{"formula": "AlO4ScZn", "sg": "Imma, No. 74", "xc": "GW (G0W0 from PBE)", "calculated minimum vertical band gap [eV]": 5.266}
{"formula": "TaMnCoAl", "sg": "F-43m", "xc": "HSE06", "calculated minimum vertical band gap [eV]": 1.561}
{"formula": "F2IK", "sg": "P63/mmc, No. 194", "case": "(10-10) plane strained biaxially by +3%, remaining dimensions unchanged", "xc": "HSEsol", "calculated minimum vertical band gap [eV]": 2.931, "total energy per atom referenced to zero strain [meV per atom]": 5.604, "⟨σ_∥⟩ (tension positive) [GPa]": 1.097}
{"formula": "Ba2FN", "sg": "R-3m, No. 166", "case": "(0001) plane strained biaxially by +2.4%, remaining dimensions unchanged", "xc": "PBEsol", "remark": "doubtful", "one-third of the trace of the high-frequency dielectric tensor": 5.285, "orientationally averaged refractive index in the long-wavelength limit": 2.299}
{"formula": "ClCsF6", "sg": "R-3, No. 148", "case": "(0001) plane strained biaxially by +1.6%, remaining dimensions unchanged", "xc": "r²SCAN", "remark": "without LO-TO splitting", "highest optical phonon frequency at Γ [cm^-1]": 580}
{"formula": "cotunnite F2Sr", "xc": "HSE06", "calculated minimum vertical band gap [eV]": 9.410}
{"formula": "Bi2Te3-type In2Te3", "case": "uniaxially strained by +1.5% along [11-20]", "xc": "rVV10", "remark": "without LO-TO splitting", "highest optical phonon frequency at Γ [cm^-1]": 131}
{"formula": "MoGeAs", "sg": "P4/nmm", "case": "on the lattice of NbGeAs", "xc": "MS0", "mean density of states in a window of roughly ±0.2 eV centred on E_F [states/eV per atom]": 0.706}
{"formula": "Cs2TeBr4I2", "sg": "I4/mmm", "xc": "PBEsol", "lowest ω_opt(Γ) (< 0 if imaginary) [cm^-1]": 14.46, "one-third of the trace of the high-frequency dielectric tensor": 4.803, "orientationally averaged refractive index in the long-wavelength limit": 2.192, "extraordinary minus ordinary refractive index": 0.208}
{"formula": "V5Pt", "sg": "P-1", "xc": "HSE06", "mean density of states in a window of roughly ±0.4 eV centred on E_F [states/eV per atom]": 0.536}
{"formula": "CeCuGe", "sg": "P63/mmc, No. 194", "case": "biaxial ε_∥ = -0.8%, (0001) plane", "xc": "HSE06", "net magnetic moment μ [μB per atom]": 0.34, "observed": "unstrained CeCuGe (P63/mmc): saturation moment per atom = 0.4 μB (powder, 4.2 K, magnetization to 35 T extrapolated to zero field)"}
{"formula": "AsRuTa", "sg": "F-43m, No. 216", "xc": "PBEsol", "hole effective mass m_h* harmonically averaged over directions [m₀]": 0.624, "Voigt–Reuss–Hill shear modulus [GPa]": 71.17, "Hill-averaged Young's modulus [GPa]": 191.7, "elastic stiffness constant C11 [GPa]": 282.4, "elastic stiffness constant C12 [GPa]": 171.0}